Computed values

| compound | symmetry | case | theory | remark | result | experimental value |
|---|---|---|---|---|---|---|
| C | - | two-dimensional (2D) nanosheet, +1.2% biaxial strain in its plane | DFT-PBEsol | - | elastic strain energy 9.487 meV/atom; average in-plane stress σ2D (+ tensile, − compressive) 4.781 N/m | - |
| Bi2O2BrI | P4mm | - | PBE+D3(BJ) | - | lowest ω_opt(Γ) (< 0 if imaginary) 55.45 cm-1; average ε∞ 7.303; zero-frequency electronic refractive index (directional average) 2.702; optical anisotropy Δn (ne − no) -0.433 | - |
| TlAl7 | R-3m | - | DFT (LDA) | - | theoretical density 4.611 g/cm^3; nearest-neighbor distance averaged over all atoms 2.807 angstrom; unit-cell edge length a 2.943 angstrom; cell length c 56.65 angstrom; ⟨dNN⟩ (Tl site, 12-fold coordination) 3.108 angstrom | - |
| cubic LaNiO3 | - | at 2 GPa | DFT-PBE | - | average volume per atom 11.2 Å3/atom | LaNiO3 (R-3c) at ambient pressure: volume = 11.25 Å³/atom (diffraction) |
| Co3PtSi4 | R3 | - | GFN1-xTB (tight binding) | - | lowest ω_opt(Γ) (< 0 if imaginary) 92.99 cm-1 | - |
| H12CuPbN2O6 | P-1 | - | DFT-HSE06 | - | net magnetic moment μ 0.05 Bohr magnetons per atom | - |
| Mg3P2 | P-3m1 | - | GW (G₀W₀@PBE) | - | calculated Eg^dir 2.536 eV | Mg3P2 (Ia-3): band gap = 1.6 eV (approximate value) |
| Mo3CrN4 | C2/m | at 10 GPa | DFT (LDA) | - | N(E) within ~0.4 eV of EF 0.540 states/eV per atom; highest spin moment of any atom 0.595 μ_B | - |
| ZrGeO4 | P4/nbm | - | DFT-r2SCAN | - | ΔHf -2.76 eV per atom | - |
| Ba2ZrGeO6 | Amm2 | - | r2SCAN+rVV10 | - | bulk modulus B 130 GPa | - |
| InGaSSe | - | two-dimensional (2D) nanosheet, +0.5% biaxial strain in its plane | MS2 | - | electron effective mass m* 0.22 m_e | - |
| ThPd2H2 | P6/mmm | - | r2SCAN+rVV10 | - | average volume per atom 13.4 Å3/atom | - |
| MoSe2 | - | two-dimensional (2D) nanosheet, +2.4% uniaxial strain in its plane, at right angles to a shortest lattice vector | DFT-PBEsol | - | direction-averaged hole mass mh (harmonic mean) 0.622 m_e; elastic strain energy 5.905 meV/atom; uniaxial stress (tension positive) 2.537 N/m | - |
| Ba3Sn2TiO9 | P4/mmm | +1.6% biaxial strain in the (100) plane | DFT-r2SCAN | - | average volume per atom 14.0 Å3/atom | - |
| Rb2MnF6 | Fm-3m | +1.6% biaxial strain in the (111) plane | DFT-PBEsol | - | highest spin moment of any atom 2.694 μ_B; elastic strain energy 0.430 meV/atom; direction-averaged in-plane stress σip (positive for tension) 0.493 GPa | - |
| TaNbW2 | P2/m | -1% uniaxial strain along [100] | DFT-PBE | - | N(E) within ~0.2 eV of EF 0.676 states/eV per atom | - |
| Ge2Sb2S5 | Cm | - | DFT (LDA) | - | average volume per atom 22.0 Å3/atom | - |
| 1T-SnSe2 | P-3m1 | +2% biaxial strain in the (0001) plane | HSE06@PBE | - | calculated energy gap 0.73 eV | unstrained SnSe2 (trigonal, P-3m1): band gap = 0.97 eV (indirect) |
| Pb3ZrSn2O9 | Pmm2 | +1% biaxial strain in the (001) plane | mBJ | doubtful | direction-averaged hole mass mh (harmonic mean) 0.933 m_e | - |
| trirutile CoTa2O6 | - | - | DFT-PBEsol | - | average volume per atom 11.3 Å3/atom | volume = 11.43 Å³/atom (diffraction) |
| B2 ScAg | Pm-3m | - | optB88-vdW | - | N(E) within ~0.2 eV of EF 0.879 states/eV per atom; mean Fermi velocity ⟨vF⟩ 4.089 10⁵ m/s; shear modulus (VRH average) 31.37 GPa; Young's modulus E in the Hill approximation 83.61 GPa; elastic constant C11 108.9 GPa; elastic constant C12 70.44 GPa | - |
| face-centered cubic Pd | - | - | EAM (force field) | - | shear modulus (VRH average) 49.33 GPa; Young's modulus E in the Hill approximation 136.5 GPa; elastic constant C11 232.6 GPa; elastic constant C12 175.6 GPa; elastic constant C44 71.23 GPa; isotropic Poisson ratio (VRH) 0.383 | shear modulus = 48.1 GPa (293 K), Young's modulus = 117 GPa (99.5% purity), C11 = 234.1 GPa, C12 = 176 GPa (cubic, single crystal, 298 K, adiabatic), C44 = 71.73 GPa (cubic, single crystal, 300 K), Poisson's ratio = 0.39 (fcc) |
| CsRbSr2I6 | P4/mmm | - | DFT-HSE06 | - | calculated energy gap 4.50 eV | - |
| Fe4CoPt2Ni | Amm2 | +3.6% shear strain between [001] and [010] | DFT-PBEsol | - | N(E) within ~0.2 eV of EF 1.007 states/eV per atom; spin polarisation near the Fermi level -47.30 %; highest spin moment of any atom 2.650 μ_B; elastic strain energy 3.348 meV/atom; shear stress 2.311 GPa | - |
| Cd5Se2Te3 | I-4m2 | +3.6% shear strain between [110] and [001] | CHGNet 0.3.0 (machine-learned potential) | - | elastic strain energy 0.435 meV/atom; shear stress 0.102 GPa | - |
| GaSe | - | two-dimensional (2D) nanosheet, -0.5% uniaxial strain along a shortest lattice vector | PW91 | - | ionization potential (IP) 5.88 eV | - |
| cubic perovskite MgZrO3 | - | - | DFT (LDA) | - | electron effective mass m* 0.24 m_e | - |
| Li4Au2GePb | R3m | - | DFT-PBE | - | average volume per atom 17.1 Å3/atom | - |
| Li2HfF6 | P-31m | - | GW (G₀W₀@PBE) | - | calculated Eg^dir 11.85 eV | - |
| Cd2TeSe | P-4m2 | -4.5% biaxial strain in the (001) plane | bond-order (force field) | - | elastic strain energy 21.46 meV/atom; direction-averaged in-plane stress σip (positive for tension) -2.645 GPa | - |
| Ca2H3AsO6 | P-62m | - | DFT-PBEsol | without LO-TO splitting | maximum zone-center phonon frequency (no LO-TO splitting) 3717 cm-1 | - |
| Hf2Zr3O10 | I4/mmm | +3% biaxial strain in the (001) plane, other dimensions held | DFT-PBE | - | electron effective mass m* 0.91 m_e | - |